Within PBEsol, cubic Ti3Ge (Pm-3m, #221) is found to have a density of states N(E) averaged over approximately E_F ± 0.2 eV of 1.290 states/eV per atom, an avg. Fermi velocity v_F of 2.391 10⁵ m/s, a modulus of rigidity (Hill average) of 46.96 GPa, an aggregate Young's modulus Y (VRH) of 126.2 GPa, a single-crystal elastic constant C11 of 154.8 GPa and a single-crystal elastic constant C12 of 124.6 GPa.
monoclinic YGaAl2N4 (Cm, #8) was studied in PET-OMAD-S (machine-learned potential), where its bulk elastic modulus equals 156 GPa.
In2S2Se (Cc) was studied in PBEsol, where its volume equals 27 Å^3/atom.
Within r²SCAN+D3(BJ), monoclinic CsKIn2O2 (Cm, #8) is found to have a hole effective mass m_h* harmonically averaged over directions of 1.155 mₑ.
NbW3Se7Te (P3m1) was studied in r²SCAN+D3(BJ), where its lowest zone-center optical phonon frequency (negative if imaginary) equals 15.05 cm-1.
trigonal PdPt2In3 (P-3m1, #164) was studied in HSE06, where its density of states N(E) averaged over approximately E_F ± 0.4 eV equals 0.269 states/eV per atom, its highest phonon frequency at q = 0 for the cell used in the calculation equals 149.9 cm-1 and its formation energy referenced to the Pm-3m phases of PdIn and PtIn equals -20.65 meV/atom.
Within rVV10, triclinic As4SO3 (P1, #1) is found to have an average bond length from O to its 2 closest atoms of 1.896 angstrom.
Within r²SCAN+rVV10, La2ScAlO6 (R-3) (remark: doubtful) is found to have a hole effective mass m_h* harmonically averaged over directions of 1.059 mₑ.
Within r²SCAN+D4, rhombohedral Zn2GaAl3O8 (R-3m, #166) ((0001) in-plane biaxial strain of +1.2%) is found to have a volume of 10 Å^3/atom.
Experiment gives MgTe (wurtzite, P63mc) a density of 3.86 g/cm³ (calculated (X-ray) density). rhombohedral magnesium telluride (MgTe) (R-3m, #166) was studied in r²SCAN+D3(BJ), where its lattice parameter a equals 4.617 angstrom, its cell parameter along the c axis equals 21.32 angstrom, its ρ_calc equals 3.845 g cm⁻³, its average nearest-neighbor distance equals 2.779 angstrom, its min. Mg–1NN distance equals 2.779 angstrom and its maximum distance from Mg to its first-shell neighbors equals 2.882 angstrom.
Within r2SCAN, monoclinic RhPt2Al2 (C2/m, #12) is found to have a volume of 15 Å^3/atom.
Within MACE-MPA-0 (machine-learned potential), hexagonal SiGe (P-6m2, #187) ((0001) in-plane biaxial strain of +1%) is found to have an E_strain of 2.411 meV/atom and an average in-plane stress (tensile positive) of 1.732 GPa.
PtGe2 (Pnnm) was studied in PBEsol, where its formation enthalpy equals -0.4 eV/atom.
Experimentally, AgAlS2 (P3m1) at ambient pressure has a volume of 18.14 Å³/atom (diffraction). tetragonal silver aluminum sulfide (AgAlS2) (P-4m2, #115) (under 1 GPa pressure) was studied in PET-OMat-S (machine-learned potential), where its volume equals 21 Å^3/atom.
orthorhombic BaGa2Se4 (Cccm, #66) was studied in r2SCAN, where its formation enthalpy equals -1.3 eV/atom.
As measured, NiO (Fm-3m) has a volume of 9.11 Å³/atom (diffraction). Within PBEsol, rhombohedral nickel oxide (NiO) (R-3m, #166) is found to have a volume of 9 Å^3/atom.